DD-RSH-CAM run on NaAu3TiTe4 (space group P-43m) finished: theoretical widest gap near the Fermi level = 1.615 eV, theoretical gap between filled and empty levels = 1.615 eV
r2SCAN meta-GGA run on Al5PSb4 (space group No. 44), neutral Al vacancy defect (Vac_Al) (next to 2 P and 2 Sb), 70 atoms per supercell finished: theoretical widest gap near the Fermi level = 0.891 eV, theoretical gap between filled and empty levels = 0.000 eV
r²SCAN+rVV10 run on La2NiGeO6 (space group No. 12) (remark: not the ground state) finished: theoretical widest gap near the Fermi level = 2.268 eV, theoretical gap between filled and empty levels = 2.268 eV
DD-r²SCANH run on In7GaSe6S2 (space group No. 156), Cd-on-In substitution (Cd_In) (site 2 of 7), 1-in-21 replacement finished: theoretical widest gap near the Fermi level = 0.953 eV, largest spin moment on one atom = 0.130 μB
HSEsol+SOC run on Hg3Zn3SeTe5 (space group Pm) finished: theoretical widest gap near the Fermi level = 0.392 eV, theoretical gap between filled and empty levels = 0.392 eV
HISS run on palladium(II) chloride, neutral Pd-on-Cl antisite (Pd_Cl) in a sheet, 36 atoms per supercell finished: theoretical widest gap near the Fermi level = 1.834 eV, theoretical gap between filled and empty levels = 1.834 eV, net spin moment of the cell = 1 μB, largest spin moment on one atom = 0.351 μB
MS-B86bl run on fergusonite lutetium tantalate (space group No. 15), Mn-on-Lu substitution (Mn_Lu), 1-in-4 replacement finished: theoretical widest gap near the Fermi level = 1.248 eV, theoretical gap between filled and empty levels = 1.248 eV
DFT (PBEsol) run on SiGe (space group No. 44) finished: theoretical widest gap near the Fermi level = 0.390 eV, theoretical gap between filled and empty levels = 0.390 eV; vs experimental value: Si0.5Ge0.5 (alloy, amorphous): optical gap = 1.43 eV (film, hydrogenated a-Si,Ge:H, about 50 at.% Ge, magnetron sputtered, Tauc plot)
HISS run on CsVS2O8 (space group No. 147), neutral vanadium-on-S antisite, 36 atoms per supercell (remark: doubtful) finished: theoretical widest gap near the Fermi level = 2.468 eV
HSE06+D3(BJ) run on HfSn2S3Se3 (space group No. 156) finished: theoretical widest gap near the Fermi level = 1.367 eV, theoretical gap between filled and empty levels = 1.367 eV
HSE06 hybrid DFT run on MgZn5SSe5 (space group No. 8), Sb-on-Zn substitution (Sb_Zn) (site 1 of 5), 1-in-15 replacement finished: theoretical widest gap near the Fermi level = 1.054 eV, theoretical gap between filled and empty levels = 1.054 eV, net spin moment of the cell = 1 μB, largest spin moment on one atom = 0.371 μB
HSE06 hybrid DFT run on thallium hexafluorogermanate (space group No. 225), Cl-on-F substitution (Cl_F), 1-in-24 replacement finished: theoretical widest gap near the Fermi level = 5.573 eV, theoretical gap between filled and empty levels = 5.573 eV
HSE06 hybrid DFT run on indium disilicate (space group No. 227), Co-on-In substitution (Co_In), 1-in-8 replacement (remark: doubtful) finished: theoretical widest gap near the Fermi level = 1.672 eV
r²SCANh run on KO2Cl (space group No. 63), P-on-O substitution (P_O), dopant: P, 6.25% (remark: doubtful) finished: theoretical widest gap near the Fermi level = 2.031 eV
DFT-LDA run on In3Al2P5 (space group No. 8) finished: theoretical widest gap near the Fermi level = 1.360 eV, theoretical gap between filled and empty levels = 1.360 eV; vs experimental value: In3Al2P5 (alloy, P63mc): band gap = 2.23 eV (nanostructure, 300 K, photoluminescence)
ωB97X run on LiScAs2O7 (space group No. 5), neutral O vacancy defect (Vac_O) (site 2 of 4), 33 atoms per supercell finished: theoretical widest gap near the Fermi level = 10.05 eV, theoretical gap between filled and empty levels = 10.05 eV
HSE06 hybrid DFT run on NbVO5 (space group No. 62), H-on-O substitution (H_O) (site 3 of 4), 1-in-20 replacement (remark: doubtful: a hybrid seldom loses a moment, so this one has probably kept a false state from its start) finished: theoretical widest gap near the Fermi level = 3.213 eV, theoretical gap between filled and empty levels = 0.000 eV, net spin moment of the cell = 0.000 μB, largest spin moment on one atom = 0.003 μB
HSE06 hybrid DFT run on dicalcium aluminate (space group No. 46), Pd-on-Ca substitution (Pd_Ca), dopant: Pd, 6.25% finished: theoretical widest gap near the Fermi level = 2.761 eV, theoretical gap between filled and empty levels = 2.761 eV, net spin moment of the cell = 2 μB, largest spin moment on one atom = 1.369 μB
DFT (PBEsol) run on HMnOCl (space group No. 36), Al-on-Mn substitution (Al_Mn), 1-in-8 replacement (remark: doubtful: the moment doesn't fit the electron count, so bands are partly filled on this k-mesh) finished: theoretical widest gap near the Fermi level = 1.350 eV, theoretical gap between filled and empty levels = 0.000 eV
HSE06+D3(BJ) run on Ga8Se3S5 (space group No. 1) finished: theoretical widest gap near the Fermi level = 1.989 eV, theoretical gap between filled and empty levels = 1.989 eV
DFT (PBEsol) run on KRhO2 (space group No. 166), N-on-O substitution (N_O), dopant: N, 7.14% (remark: doubtful) finished: theoretical widest gap near the Fermi level = 0.787 eV
HSE06 hybrid DFT run on Rb2SiS3 (space group C2/m), Sn substituting for Si, 1 in 6 finished: theoretical widest gap near the Fermi level = 3.611 eV, theoretical gap between filled and empty levels = 3.611 eV
HSE06 hybrid DFT run on InAl2As3 (space group No. 1), P-on-As substitution (P_As) (site 6 of 6), 1-in-12 replacement finished: theoretical widest gap near the Fermi level = 1.907 eV, theoretical gap between filled and empty levels = 1.907 eV
HSE06 hybrid DFT run on Sc5In3N8 (space group No. 10), Zr-on-Sc substitution (Zr_Sc) (site 3 of 4), 1-in-10 replacement finished: theoretical widest gap near the Fermi level = 2.021 eV, theoretical gap between filled and empty levels = 0.000 eV